We ran r2SCAN meta-GGA on NiBaP2 in P21/c and found that its density is 4.86 g/cm3, its decomposition energy ΔE_d (compound minus competing phases) is 123 meV/atom, its cohesive energy of the solid is 4.18 eV per atom and its electronic density of states at the Fermi level N(E_F) is 0.02 per eV per atom.

We ran DFT (PBE) on CdBa4Si6 in P-6m2 and found that its magnetic moment is 0.00 μ_B/atom.

We ran HSE06 hybrid DFT on half-Heusler IrTaGe and found that its calculated direct gap E_g^dir is 2.48 eV.

When NbAs2 in C2/m is calculated with a learned potential, at 300 K with vibrations, on a structure that the potential relaxed and DFT didn't, the V(300 K) from an ML potential including phonons is 17.93 Å³/atom. Experiment gives it a volume of 18.01 Å³/atom (295 K, diffraction).

We ran isotropic Eliashberg theory in PBEsol on Y4AsS3 in I4/mmm and found that its superconducting T_c within the isotropic approximation to Eliashberg theory is 0.7 K.

When NaAuF4 in I4/mcm (temperature: 300) is calculated with Boltzmann equation in PET-MAD, on a structure that the potential relaxed and DFT didn't, the mean phonon thermal conductivity κ_ph at 300 K from the Peierls-Boltzmann equation with a learned interatomic potential is 1.78 W/mK, the κ_ph at 300 K along the most thermally conductive direction, from the BTE using a machine learning potential (MLP) is 1.82 W/mK, the lattice thermal conductivity along the least conductive direction at 300 K (BTE, machine-learned potential) is 1.70 W/mK, the ratio of largest to smallest principal lattice thermal conductivity at 300 K from the phonon Boltzmann equation with a machine-learnt potential is 1.07, the orientation-averaged phonon thermal conductivity at 300 K excluding phonon-isotope scattering (BTE with MLIP force constants) is 1.78 W/mK and the mode-averaged relative phonon linewidth ⟨Γ/ω⟩ (MLFF + BTE, 300 K) is 4.6 %.

When BiBr in Pnma is calculated with r2SCAN+rVV10, the cell volume per atom is 34.5 Å³/atom. Experimentally, BiBr (C2/m) has a volume of 33.90 Å³/atom (diffraction).

When GaCsSe2-mC16 is calculated with r2SCAN+rVV10, the magnetic moment is 0.00 μ_B/atom.